{"compound": "α-tin monosulfide", "method": "PET-OMATPES (a learned potential that was trained on r2SCAN), at its own relaxed structure and not DFT's", "E_f [eV/atom]": -0.47, "experiment": "formation enthalpy -24 kcal/mol (herzenbergite)"}
{"compound": "monoclinic tungsten dioxide", "method": "r2SCAN, corrected for spin-orbit coupling", "E_f [eV/atom]": -2.08, "experiment": "formation enthalpy -562.8 kJ/mol"}
{"compound": "orthorhombic BaCoF₄", "space_group": "Cmc2₁", "method": "DFT-LDA", "spin moment of cobalt [Bohr magnetons]": 2.38, "experiment": "ordered moment 3.4 μB (for Co, 4.7 K)"}
{"compound": "α-iron orthosilicate", "method": "vdW-DF-cx", "atomic volume [Å^3/atom]": 10.5, "experiment": "volume 10.97 Å³/atom (293 K, diffraction)"}
{"compound": "CoP", "space_group": "Pnma", "method": "OFR2", "spin moment of cobalt [Bohr magnetons]": 0.00}
{"compound": "cubic Mo (molybdenum)", "space_group": "Im3̄m", "method": "RPBE", "elastic stiffness constant C33 [GPa]": 448, "elastic stiffness constant C44 [GPa]": 97.9, "elastic stiffness constant C66 [GPa]": 97.9, "experiment": "C44 108 GPa (single crystal)"}
{"compound": "AlB2-type terbium diboride", "method": "PBE+D3", "E_f [eV/atom]": -0.59}
{"compound": "TlGaTe2", "space_group": "I4/mcm", "method": "r2SCANh", "lattice parameter along the a axis [Å]": 8.591, "unit-cell parameter c [Å]": 6.873, "experiment": "a = 8.429 Å"}
{"compound": "tetragonal CsPb₂Br₅", "method": "r2SCAN meta-GGA", "bulk modulus K [GPa]": 15, "experiment": "bulk modulus 11.5 GPa (tetragonal layered, high-pressure diffraction)"}
{"compound": "A15 triniobium aluminide", "method": "B3LYP", "E_f [eV/atom]": -0.25, "experiment": "formation enthalpy -77 kJ/mol (powder, 298 K, Knudsen effusion vapour pressure)"}
{"compound": "olivine cadmium orthogermanate", "method": "PBE+D3", "atomic volume [Å^3/atom]": 14.0, "experiment": "volume 13.54 Å³/atom (diffraction)"}
{"compound": "tetragonal NaYTe₄O₁₀", "space_group": "P4₂/nbc", "method": "rVV10", "E_f [eV/atom]": -1.69}
{"compound": "δ-yttrium(III) sulfide", "method": "HSE06 hybrid DFT", "E_f [eV/atom]": -2.33, "experiment": "formation enthalpy -1180 kJ/mol (298 K)"}
{"compound": "triclinic LiSrAl₃N₄ (strontium lithium nitridoaluminate)", "space_group": "P1̄", "method": "AM05", "theoretical band gap Eg [eV]": 2.85, "experiment": "optical gap 4.7 eV"}
{"compound": "zinc-blende aluminum arsenide", "method": "BEEF-vdW", "bulk modulus K [GPa]": 66, "experiment": "bulk modulus 74 GPa (zincblende)"}
{"compound": "wolframite indium tantalate", "space_group": "P2/c", "method": "r2SCAN meta-GGA", "E_f [eV/atom]": -2.63}